- monoclinic AlIn3O6 (space group Cm): DFT (PBEsol) electron effective mass m* 0.23 mₑ
- orthorhombic Co3Fe4Pt (space group Cmmm), -1% uniaxial strain along [010]: MACE-MPA-0 (machine-learned potential) strain energy 0.407 meV/atom, tension-positive uniaxial stress -1.072 GPa
- tetragonal FeN2Nb (space group P-4m2): PET-OMat-S (machine-learned potential) C44 15.82 GPa, Poisson's ratio (Hill) 0.376, v_L (polycrystal) 4.404 km s⁻¹, transverse wave speed c_T in a polycrystalline solid 1.966 km s⁻¹, elastic Debye temperature θ_D 290.6 K
- tetragonal BaPPd2Sb (space group P4mm): MACE-MPA-0 (machine-learned potential) lowest optical phonon frequency at Γ (imaginary shown as negative) 70.96 1/cm
- orthorhombic O4SiSn (space group Cmmm), +1% biaxial strain in the (010) plane: DFT (PBEsol) electron effective mass m* 0.25 mₑ
- rhombohedral Al2GaInO6 (space group R3), +3% uniaxial strain along [11-20]: WC computed VBM–CBM gap 2.63 eV
- trigonal S2ScTa (space group P-3m1), +3% biaxial strain in the (11-20) plane: optB86b-vdW (remark: doubtful) D(E) averaged from about 0.2 eV below to about 0.2 eV above E_F 0.257 states/eV per atom, mean Fermi velocity ⟨v_F⟩ 3.068 10⁵ m/s
- orthorhombic As2GaIn2Sb (space group Imm2): SCAN computed VBM–CBM gap 0.00 eV
- orthorhombic MoN2Ti3 (space group C222): PET-OMat-S (machine-learned potential) atomic volume 12.6 Å³/atom
- orthorhombic Ba2InNiO5 (space group Fmmm): PBE+U largest local spin magnetic moment μ_spin 1.670 μ_B
- monoclinic Mo3S5Se3W (space group Cm), +1.5% biaxial strain in the (100) plane, other dimensions held: PBE+D3(BJ) computed direct band gap 1.406 eV
- tetragonal EuGa4 (space group I4/mmm), +4.5% biaxial strain in the (001) plane: LDA (VWN) total magnetic moment per atom 1.38 μ_B/atom; vs experiment: unstrained EuGa4 (BaAl4-type tetragonal, I4/mmm): saturation moment per atom = 1.4 μB (single crystal, in a saturating field, 2 K, isothermal magnetisation)
- orthorhombic Co2Cu2Ni (space group Imm2), +1% biaxial strain in the (010) plane, other dimensions held: DFT (PBEsol) total magnetic moment per atom 0.77 μ_B/atom
- tetragonal AgCsF2 (space group P4/mmm): DFT-LDA atomic volume 19.2 Å³/atom
- Sr2RuNbO6 (space group P4/mmm): DFT (PBEsol) D(E) averaged from about 0.2 eV below to about 0.2 eV above E_F 0.265 states/eV per atom, largest local spin magnetic moment μ_spin 0.781 μ_B
- PtPdSi (space group F-43m), -1.5% biaxial strain in the (001) plane: DFT-LDA D(E) averaged from about 0.2 eV below to about 0.2 eV above E_F 0.342 states/eV per atom, mean Fermi velocity ⟨v_F⟩ 8.220 10⁵ m/s
- orthorhombic Be3O4Zn (space group Amm2): MACE-MPA-0 (machine-learned potential) formation energy per atom -2.43 eV/atom
- trigonal AsB2GaN2 (space group P3m1): DFT-LDA D(E) averaged from about 0.2 eV below to about 0.2 eV above E_F 0.036 states/eV per atom
- calcite-type BO3V: RPBE+U largest local spin magnetic moment μ_spin 1.932 μ_B
- NbBi (space group I41md), -1.6% biaxial strain in the (001) plane: PW91 strain energy 5.689 meV/atom, direction-averaged in-plane stress σ_ip (positive for tension) -2.141 GPa
- Ca6As2Cl3Br3 (space group Pmmm), -3% biaxial strain in the (001) plane: DFT (PBEsol) electron effective mass m* 0.35 mₑ
- trigonal Cl3GaI3Sb (space group P3): MACE-MPA-0+D3(BJ) (machine-learned potential) (remark: without LO-TO splitting) highest phonon wavenumber at q = 0 (without LO–TO splitting) 287 1/cm
- rhombohedral Al4AsIn4P4Sb3 (space group R3m), -1% biaxial strain in the (0001) plane: DFT (PBE) length of lattice vector a 8.450 Å, unit-cell edge length c 20.91 Å, density ρ 4.359 g/cm3, mean NN distance 2.484 Å, smallest first-neighbour distance of antimony 2.624 Å, longest Sb–neighbour distance in the first coordination sphere 2.822 Å
- tetragonal MgO4Sn3 (space group P4mm): PBE0@PBE computed direct band gap 3.122 eV
- trigonal AlGaN3Sc (space group P3m1): DFT-LDA electron effective mass m* 0.46 mₑ
- orthorhombic InNbO4 (space group Cmc2_1): DFT (PBE) electron effective mass m* 0.69 mₑ
- orthorhombic GeSiTi (space group F222), -3% uniaxial strain along [001]: DFT (PBE) atomic volume 14.9 Å³/atom
- trigonal In8SSe3Te4 (space group P3m1): PBE+D3(BJ) formation energy per atom -0.36 eV/atom
- orthorhombic MgO2Zn (space group Pmc2_1), +1.6% uniaxial strain along [100]: DFT (PBEsol) length of lattice vector a 3.325 Å, unit-cell parameter b 5.576 Å, unit-cell edge length c 5.134 Å, density ρ 4.246 g/cm3, mean NN distance 1.972 Å, smallest first-neighbour distance of oxygen 1.967 Å
- IrNiGe2 (space group P21/m): DFT-LDA D(E) averaged from about 0.2 eV below to about 0.2 eV above E_F 0.282 states/eV per atom
- tetragonal Hf3O8Sn (space group I-42m): DFT (r2SCAN) formation energy per atom -3.25 eV/atom
- wurtzite GaP: GW (G₀W₀@PBE) computed VBM–CBM gap 2.02 eV; vs experiment: GaP (P63mc): band gap = 2.19 eV (nanostructure, film, 10 K, photoluminescence excitation)